Calculated properties

| Crystal | Symmetry | Case | experiment | Method | Remark | Result |
|---|---|---|---|---|---|---|
| CoPdNi2Si4 | Pm | +3% biaxial strain in the (001) plane, other dimensions held | - | r2SCAN meta-GGA | - | density of states within about 0.2 eV of the Fermi level 0.265 states/eV per atom; mean in-plane stress, positive in tension 10.81 GPa |
| TaMo7 | No. 123 | - | - | EAM (force field) | - | elastic constant C44 110.5 GPa; Poisson's ratio (Hill average) 0.304; longitudinal speed of sound in a polycrystal 6.093 km/s; transverse speed of sound in a polycrystal 3.235 km/s; elastic Debye temperature 428.4 K |
| skippenite (Bi2Se2Te) | R-3m | +1.2% uniaxial strain along [0001] | unstrained Bi2Se2Te (R-3m): volume 29.43 Å³/atom (diffraction) | GFN1-xTB (tight binding) | - | volume 27 Å³/atom |
| C16H22N2O4S | No. 1 | under an applied pressure of 4 GPa | - | HSE06+D3(BJ) | - | calculated band gap 1.9 eV |
| CdHg3STe3 | No. 38 | +2% equibiaxial strain in (001) | - | DFT (PBEsol) | - | volume 32 Å³/atom |
| BaB6 | Pm-3m | - | volume 11.11 Å³/atom (diffraction) | DFT (PBEsol) | - | volume 11 Å³/atom |
| La3Ag3Si2Ge | No. 189 | - | - | HSE06 hybrid DFT | - | formation energy -0.6 eV/atom |
| C10H8N2S2 | P21/c | at 6 GPa | - | DFT-LDA | - | calculated smallest direct gap 2.409 eV |
| In4AlP4Sb | Imm2 | - | - | WC | - | calculated band gap 0.2 eV |
| C6H2F4O2 | P21/c | +3% biaxial strain in the (010) plane | - | GLLB-SC | - | electron effective mass 0.76 m_e |
| Ba4SbI5 | No. 71 | - | - | r2SCAN meta-GGA | - | electron effective mass 0.47 m_e |
| AlB2-type CrB2 | - | +1.5% equibiaxial strain in (0001) | - | LDA (VWN) | - | magnetic moment 0.0 μB/atom |
| PbGe10C3 | Imm2 | - | - | PET-MAD-S 1.6 (machine-learned potential) | - | volume 19 Å³/atom |
| C12H16Cl4N2O6Pt | No. 2 | under an applied pressure of 2 GPa | - | rVV10 | - | electron effective mass 1.79 m_e |
| Sb2Se3 | R-3c | - | Sb2Se3 (phase not stated): band gap 1.2 eV (direct, approximate) | r2SCAN+rVV10 | - | calculated band gap 0.4 eV |
| CTe2 | Pnma | - | - | rVV10 | - | volume 34 Å³/atom |
| SnGeSe2 | P4/mmm | - | - | r2SCAN meta-GGA | - | energy relative to the R-3m order 25.93 meV/atom |
| Y2CoAgO6 | No. 148 | - | - | PET-OMat-S (machine-learned potential) | without LO-TO splitting | highest zone-center phonon 565 cm-1 |
| BaCuZn2 | No. 63 | ε_[100] = -0.75%, uniaxial | - | TM | - | density of states within about 0.2 eV of the Fermi level 0.493 states/eV per atom |
| CuSnSb2 | No. 122 | - | - | DFT-LDA | - | density of states within about 0.2 eV of the Fermi level 0.524 states/eV per atom |
| CsCl-type CdTe | - | - | CdTe (F-43m): refractive index 2.69 (at 10000 nm, 298 K) | DFT (PBEsol) | - | reflectance at 589 nm 63.31 %; refractive index at 589 nm 1.806; extinction coefficient at 589 nm 3.438; refractive index at 193 nm 0.871; extinction coefficient at 193 nm 2.278 |
| U2Fe3Ge | No. 194 | - | - | BEEF-vdW | doubtful: it includes the strain energy of another functional's geometry | formation energy -0.2 eV/atom |
| Mn2Rh3Sb | P-3m1 | +3% biaxial strain in the (0001) plane, other dimensions held | - | PET-OMat-S (machine-learned potential) | - | energy relative to the unstrained cell 30.44 meV/atom; mean in-plane stress, positive in tension 9.947 GPa |
| LaAu2InO4 | No. 12 | - | - | optPBE-vdW | - | formation energy -1.7 eV/atom |